Simulation summary

| crystal | space group | expt. | theory | result |
|---|---|---|---|---|
| neodymium phosphate (NdPO4) | P2_1/c, no. 14 | b = 6.956 Å (powder X-ray diffraction, on the paper's own axes) | vdW-DF-cx | a 6.392 Å; b-axis lattice constant 6.963 Å; unit-cell parameter c 8.133 Å; lattice parameter β 126.26 degrees |
| rock-salt yttrium antimonide | - | a = 6.165 Å (NaCl type) | BLYP | a 6.309 Å |
| ThSi2-type BaGe2 | I41/amd | a = 4.769, c = 14.737 Å | RPBE | a 4.880 Å; unit-cell parameter c 15.034 Å |
| samarium niobate (SmNbO4) | C2/c, no. 15 | b = 11.18 Å (powder XRD, on the paper's own axes) | B3LYP | a 7.510 Å; b-axis lattice constant 11.400 Å; unit-cell parameter c 5.314 Å; lattice parameter β 134.72 degrees |
| sperrylite (platinum diarsenide) | - | a = 5.97 Å (cP12) | optB86b-vdW | a 6.025 Å |
| beta-gallium(III) selenide | - | a = 6.66 Å (diffraction structure determination, on the paper's own axes) | BLYP | a 6.989 Å; b-axis lattice constant 12.362 Å; unit-cell parameter c 6.928 Å; lattice parameter β 108.44 degrees |
| Rb3Nb2AsSe11 | Cc, no. 9 | - | rev-vdW-DF2 | a 15.054 Å; b-axis lattice constant 13.266 Å; unit-cell parameter c 10.003 Å; lattice parameter β 99.33 degrees |
| α-LiAlSi2O6 | - | a = 9.466, b = 8.394, c = 5.22 Å (295 K, synchrotron powder XRD, on the paper's own axes) | r²SCAN+D4 | a 9.467 Å; b-axis lattice constant 8.362 Å; unit-cell parameter c 5.209 Å; lattice parameter β 110.37 degrees |
| famatinite-type Cu3SbSe4 | - | a = 5.654, c = 11.256 Å (298 K) | revPBE | a 5.782 Å; unit-cell parameter c 11.509 Å |
| NbCo3 | P6_3mc, no. 186 | - | r²SCAN+rVV10 | a 4.703 Å; unit-cell parameter c 15.560 Å |
| sodium telluride (Na2Te) | Fm-3m, no. 225 | a = 7.329 Å (antifluorite) | PBEsol | a 7.258 Å |
| ErPO4 | I41/amd | a = 6.851, c = 5.997 Å (xenotime, single crystal, single-crystal X-ray diffraction) | LDA | a 6.749 Å; unit-cell parameter c 5.909 Å |